MoSi₂ (molybdenum disilicide) (space group Pnma), (100) surface by DFT-r2SCAN → work function Φ 5.01 eV [measured: MoSi2 (I4/mmm): work function = 4.73 eV]
Sr₃V₂O₈ (strontium orthovanadate) (space group R3̄) by DFT-r2SCAN → incompressibility 89 GPa
BAs (boron arsenide) (space group R3m) by DFT-HSE06 → theoretical smallest valence-to-conduction band separation at the same k-point 3.33 eV, bandgap calculated with spin–orbit coupling (SOC) 1.76 eV [measured: BAs (F-43m): smallest direct gap = 4.12 eV (298 K, ellipsometry); BAs (cubic (zinc blende), F-43m): band gap = 1.82 eV (single crystal, 300 K, UV-visible absorption)]
Sr₁₅Ti₁₆SnO₄₈ (space group Fmm2) by DFT-HSE06 → theoretical band gap 2.63 eV
Ca2PbZrO6 (space group P21/c), (010) surface by DFT-r2SCAN → surface energy per unit area 1.25 J m-2
BaPbGaTaO₆ (space group F4̄3m) by DFT-r2SCAN → magnetization M 0.00 μ_B/atom
Rb₂TiO₃ (rubidium metatitanate) (space group Cmcm) by DFT-r2SCAN → magnetization M 0.00 μ_B/atom
La₁₆Ni₇VO₂₄F₁₆ (space group P1) by r2SCAN+U → formation enthalpy -3.38 eV per atom
Sc2Co3Ge (space group P63/mmc) by DFT-r2SCAN → magnetization M 0.59 μ_B/atom
In₂Ge₂O₇ (indium germanate) (space group P2₁/c), (010) surface by band alignment in G0W0 (on r2SCAN's bands) (remark: about 0.5 eV more on a face of like energy) → E_vac − E_VBM at the G0W0 level 9.59 eV, electron affinity χ of the lowest-energy surface from G_0W_0 5.13 eV
CuMo2SbO8 (space group C2/c) by DFT-r2SCAN → density ρ 5.73 g/cm3, decomposition energy ΔE_d (compound minus competing phases) 3 meV/atom, energy of cohesion 5.13 eV per atom
ZnFe₇O₁₂ (space group P1̄) by r2SCAN+U → cell volume per atom 10.1 A^3/atom